DFT-r2SCAN gives BiPO4 (P2_13, cubic) a cell volume per atom of 13 A^3/atom. Experiment gives BiPO4 (P21/m) a volume of 13.44 Å³/atom (diffraction).

r2SCAN+U+rVV10 gives MgSbO(PO4) (C2/c, monoclinic) a density of 4.47 g/cm3.

DFT-r2SCAN predicts that Y5Si2 (C2/c, monoclinic) has a highest magnetic moment on any atom of 0.20 μ_B, a saturation magnetisation μ_0M_s of 0.00 T, a magnitude of the spin polarization at the Fermi level of 0.00 % and a lowest energy among non-FM spin configurations, referenced to FM of -7 meV per magnetic atom.

r2SCAN+U gives CuTi3O6 (Pmma, orthorhombic) (treated as non-magnetic) an E_f of -2.9 eV atom⁻¹.

r2SCAN+rVV10 predicts that the Sr2Hf3S8(31-1) surface (C2/m, monoclinic) has an E_surf of 0.6 J m-2.

DFT-HSE06 predicts that MgVSiO4 (P4_122, tetragonal) has a calculated minimum direct band gap of 4.00 eV.

r2SCAN+rVV10 gives Zn3Sn3P4 (P-42_1m, tetragonal) a density of 4.86 g/cm3, a formation energy with respect to competing phases of 39 meV/atom, a cohesive energy of 3.15 eV atom⁻¹ and an electronic density of states at the Fermi level N(EF) of 0.01 per eV per atom.

r2SCAN+U predicts that BeAl2VO6 (Pnma, orthorhombic) has a cell volume per atom of 9 A^3/atom.

DFT-r2SCAN predicts that Mn2FeP (Pmmm, orthorhombic) has a total magnetic moment per atom of 0.6 Bohr magnetons per atom.

DFT-HSE06 predicts that β-MgMoO4 (C2/m) has a calculated minimum direct band gap of 5.24 eV. Experiment gives it a band gap of 4.97 eV (single crystal, optical absorption edge).

DFT-r2SCAN gives trigonal Ti2C (R-3m, rhombohedral) a density of 4.52 g/cm3, a cohesive energy of 6.39 eV atom⁻¹ and an electronic density of states at the Fermi level N(EF) of 0.671 per eV per atom.

HSE06 fit to orders gives pyrochlore Lu2V2O7 (Fd-3m, cubic) (transition: Curie) a mean-field estimate of the Curie point from Jij fitted to HSE06 spin-configuration energies of 55 K, a Weiss temperature θ from exchange constants fitted to HSE06 spin-configuration energies of 55 K, a magnon bandwidth W from a fit to HSE06 energies of magnetic configurations of 38 meV and a spin-wave stiffness D from HSE06 energy mapping of 57 meV Å². Experimentally, it has a Curie-Weiss temperature of 97.4 K (from the high-temperature magnetic susceptibility, on a powder).

DFT-r2SCAN predicts that CaIrO4 (P2/c) has a K0 of 106 GPa.

DFT-r2SCAN predicts that LiI (P6_3/mmc, hexagonal) has a total magnetic moment per atom of 0.0 Bohr magnetons per atom.

DFT-r2SCAN gives HfVCrC (P4/nmm) an E_f of -0.4 eV atom⁻¹.

a device simulation on DFT inputs gives Rb7K2Pt2C4I5 (C2/m) (light: sun, lifetime: 1, gap: HSE06, bands: semilocal, hole mobility: 1) (remark: with an input set by hand) a hole mobility in the cell of 1.0 cm²/(V s).

r2SCAN+rVV10 gives RuRhInSb4 (P4mm, tetragonal) an E_f of -0.1 eV atom⁻¹.

DFT-r2SCAN gives La2TiO5 (P2_1/c, monoclinic) a density of 6.49 g/cm3 and a cohesive energy of 7.00 eV atom⁻¹. In the lab, La2TiO5 (Pnma) shows a density of 5500 kg/m³.

DFT-r2SCAN gives the Be4BP(101) surface (Pnma, orthorhombic) an E_surf of 1.2 J m-2.

PBEsol+DMFT at 600 K, paramagnetic gives NiSi(BO3)2 (R-3, rhombohedral) (double counting: following, bands: pbesol, kelvin: 600) a largest persistent on-site moment along one axis in the paramagnetic DMFT solution of 1.90 μ_B and a maximum DMFT instantaneous local moment √⟨m_z²⟩ of 1.92 μ_B.

r2SCAN+rVV10 predicts that Y2Pt2Te5 (C2/m) has an E_f of -0.9 eV atom⁻¹.

the learned potential PET-MAD, at its own relaxed structure and not DFT's gives ZnMo2O5 (Cmcm) a mean atomic volume of the MLFF-optimized structure of 11.87 A^3/atom, an E_f (MLIP energies, MLIP-relaxed geometries) of -1.804 eV atom⁻¹ and an energy relative to competing phases from a machine-learning potential at its own optimized geometries of 216 meV/atom.

r2SCAN+rVV10 gives Ag9Cu3Au4Te6S2 (R3, rhombohedral) (treated as non-magnetic) a calculated Eg of 0.5 eV.

r2SCAN+DMFT at 600 K with a fixed double counting predicts that Li22PdTe12 (P-4m2, tetragonal) (double counting: fixed, bands: r2scan, kelvin: 600) has a smaller of the magnetic-ion shares of the valence and conduction band edge states in DMFT, taken as 0 when no gap exists or a wide band sets it of 0.00 %.

DFT-r2SCAN predicts that the Fe5Al4(110) surface (I4/mmm, tetragonal) has an E_surf of 1.7 J m-2.

r2SCAN+rVV10 gives RhOSe (R-3m, rhombohedral) a cell volume per atom of 15 A^3/atom.

DFT-r2SCAN gives Ga9B4 (C2/m, monoclinic) (treated as non-magnetic) a density of 5.28 g/cm3, a cohesive energy of 3.78 eV atom⁻¹ and an electronic density of states at the Fermi level N(EF) of 0.181 per eV per atom.

DFT-HSE06 predicts that BeMoO4 (I-4, tetragonal) has a calculated minimum direct band gap of 5.70 eV.

r2SCAN+U gives SrCuMn2O5 (P2_1/c, monoclinic) an E_f of -2.0 eV atom⁻¹.

DFT-r2SCAN gives Ta2RuAu (P4/mmm, tetragonal) a density of 16.27 g/cm3, a formation energy with respect to competing phases of 97 meV/atom, a cohesive energy of 6.60 eV atom⁻¹ and an electronic density of states at the Fermi level N(EF) of 0.80 per eV per atom.

r2SCAN+U predicts that CuFeSc2O5 (P6_3/mmc, hexagonal) has a highest magnetic moment on any atom of 3.79 μ_B, a saturation magnetisation μ_0M_s of 0.00 T and a lowest energy among non-FM spin configurations, referenced to FM of -236 meV per magnetic atom.

r2SCAN+rVV10 gives ZrSnW2N6 (P1, triclinic) an E_f of -0.7 eV atom⁻¹.